Simulation summary

YSc4Al2N7 (space group C2/m) by DFT-HSE06 -> theoretical max. energy gap near EF 1.452 eV, theoretical energy of the lowest unoccupied state relative to the highest occupied state 1.452 eV
In2Si2O7 (space group Fd-3m), Pd substituting for Si, 1 in 8 by DFT (LDA) -> theoretical max. energy gap near EF 1.945 eV, theoretical energy of the lowest unoccupied state relative to the highest occupied state 1.945 eV
Br1 H2 I3 Y2 (space group No. 156), neutral interstitial lithium atom, cell size N_atoms = 32 by TPSS -> theoretical max. energy gap near EF 3.058 eV, theoretical energy of the lowest unoccupied state relative to the highest occupied state 0.000 eV
Sc4CdZnO8 (space group F-43m) by DFT-r2SCAN -> theoretical max. energy gap near EF 3.676 eV, theoretical energy of the lowest unoccupied state relative to the highest occupied state 3.676 eV
Al2 Cl8 V1 (space group No. 15), neutral vanadium on the aluminum site, cell size N_atoms = 44 by r²SCAN+D3(BJ) -> theoretical max. energy gap near EF 1.270 eV, theoretical energy of the lowest unoccupied state relative to the highest occupied state 1.270 eV
Al3 Ga1 In2 Sb6 (space group No. 1) by evGW0@PBEsol -> theoretical max. energy gap near EF 1.026 eV, theoretical energy of the lowest unoccupied state relative to the highest occupied state 1.026 eV
Ba2 Ca1 Se4 Sn1 (space group No. 10), bismuth atom occupying a tin lattice site, 1/4 substitution by DFT-PBEsol -> theoretical max. energy gap near EF 1.331 eV, theoretical energy of the lowest unoccupied state relative to the highest occupied state 0.000 eV
As2SSe2 (space group C2/m), Si substituting for As (6-fold site), 1 in 12 by HSE06+D3(BJ) -> theoretical max. energy gap near EF 0.936 eV, theoretical energy of the lowest unoccupied state relative to the highest occupied state 0.000 eV [measured: undoped As2SSe2 (amorphous): optical gap 1.94 eV]
Cd1 O8 Zn7 (space group No. 38) by DFT-r2SCAN -> theoretical max. energy gap near EF 0.969 eV, theoretical energy of the lowest unoccupied state relative to the highest occupied state 0.969 eV
Y3MnAlPS6 (space group P1), close pair by GW (G0W0@HSE06) (remark: not the ground state) -> theoretical max. energy gap near EF 0.796 eV, theoretical energy of the lowest unoccupied state relative to the highest occupied state 0.796 eV
O4 Sn1 Sr2 (space group No. 138) by DFT-PBEsol -> theoretical max. energy gap near EF 2.874 eV, theoretical energy of the lowest unoccupied state relative to the highest occupied state 2.874 eV [measured: O4 Sn1 Sr2 (Cmce): optical gap 4.6 eV (roughly, at an unstated temperature, by optical absorption)]
α-Ge3N4 by DFT-HSE06 -> theoretical max. energy gap near EF 3.861 eV, theoretical energy of the lowest unoccupied state relative to the highest occupied state 3.861 eV